Crystal & Symmetry & System & Theory & Result & lab value \\
\hline
Au2In2BiSb & P-4m2 & - & r²SCAN & a-axis lattice constant 4.779 Å; lattice parameter c 6.766 Å; crystal density 10.26 g cm⁻³; mean nearest-neighbour (NN) spacing 2.901 Å; shortest bond length from Sb to its first coordination sphere 3.018 Å; maximum first-shell Sb–neighbour separation r$_{max}$ 3.383 Å & - \\
InAl$_2$As$_3$ & Imm2, #44 & - & PBEsol & a-axis lattice constant 4.110 Å; b lattice parameter 12.32 Å; lattice parameter c 5.809 Å; crystal density 4.444 g cm⁻³; mean nearest-neighbour (NN) spacing 2.481 Å & - \\
NaIn$_2$I$_3$ & Immm, #71 & under biaxial strain of -4.5% in the (010) plane & r²SCAN & a-axis lattice constant 4.510 Å; b lattice parameter 6.943 Å; lattice parameter c 14.09 Å; crystal density 4.767 g cm⁻³; mean nearest-neighbour (NN) spacing 3.188 Å; shortest bond length from Na to its first coordination sphere 3.087 Å & - \\
Si & Ia-3, #206 & 4 GPa & r²SCAN & a-axis lattice constant 6.557 Å; crystal density 2.647 g cm⁻³; mean nearest-neighbour (NN) spacing 2.305 Å; shortest bond length from Si to its first coordination sphere 2.305 Å; maximum first-shell Si–neighbour separation r$_{max}$ 2.359 Å; ΔV/V -3.874 % & Si (Si-III (gamma), cubic, Ia-3): density 2.559 g/cm³ (metastable, after pressure release); Si (bc8, Ia-3) at ambient pressure: a = 6.636 Å \\
RbYIn$_2$F$_6$ & R3, #146 & 3 GPa & PBEsol & a-axis lattice constant 6.572 Å; lattice parameter c 14.54 Å; crystal density 4.745 g cm⁻³; mean nearest-neighbour (NN) spacing 2.282 Å; shortest bond length from F to its first coordination sphere 2.128 Å; maximum first-shell F–neighbour separation r$_{max}$ 2.424 Å & - \\
Sm$_2$ZnAl & Cmmm, #65 & - & PBEsol & a-axis lattice constant 5.107 Å; b lattice parameter 5.109 Å; lattice parameter c 7.426 Å; crystal density 6.738 g cm⁻³; mean nearest-neighbour (NN) spacing 3.145 Å; mean bond length at the Zn site for 8-fold coordination 3.134 Å & - \\
RuRhPtAl$_3$ & Amm2, #38 & - & r²SCAN & a-axis lattice constant 3.084 Å; b lattice parameter 4.178 Å; lattice parameter c 12.56 Å; crystal density 9.847 g cm⁻³; mean nearest-neighbour (NN) spacing 2.575 Å; shortest bond length from Rh to its first coordination sphere 2.582 Å & - \\
Mn$_2$CoAl & F-43m, #216 & - & r²SCAN & a-axis lattice constant 5.906 Å; crystal density 6.311 g cm⁻³; mean nearest-neighbour (NN) spacing 2.558 Å; shortest bond length from Co to its first coordination sphere 2.558 Å; maximum first-shell Co–neighbour separation r$_{max}$ 2.558 Å & a = 5.798 Å (polycrystal, powder X-ray diffraction) \\
Cd$_5$Se$_2$Te$_3$ & I-4m2, #119 & - & r²SCAN & a-axis lattice constant 4.532 Å; lattice parameter c 31.74 Å; crystal density 5.619 g cm⁻³; mean nearest-neighbour (NN) spacing 2.742 Å & - \\
hexagonal GeO$_2$ & - & uniaxial strain ε = +1.6% along [1-100] & r²SCAN & a-axis lattice constant 5.042 Å; lattice parameter c 5.660 Å; crystal density 4.228 g cm⁻³; mean nearest-neighbour (NN) spacing 1.743 Å; shortest bond length from O to its first coordination sphere 1.742 Å; maximum first-shell O–neighbour separation r$_{max}$ 1.749 Å & unstrained GeO2 (trigonal, C8 type, P3121): a = 4.972, c = 5.684 Å; unstrained GeO2 (α-quartz type, P3121): density 4.228 g/cm³ (298 K) \\
Ba$_2$SH$_2$ & I4/mmm, #139 & - & HSE06 & a-axis lattice constant 4.069 Å; lattice parameter c 13.73 Å; crystal density 4.510 g cm⁻³; mean nearest-neighbour (NN) spacing 2.769 Å & - \\
tetragonal TaNi$_3$ & - & under biaxial strain of -3.6% in the (001) plane & r²SCAN & a-axis lattice constant 3.470 Å; lattice parameter c 7.685 Å; crystal density 12.82 g cm⁻³; mean nearest-neighbour (NN) spacing 2.453 Å; shortest bond length from Ta to its first coordination sphere 2.453 Å; maximum first-shell Ta–neighbour separation r$_{max}$ 2.589 Å & unstrained TaNi3 (D022, I4/mmm): a = 3.627, c = 7.455 Å \\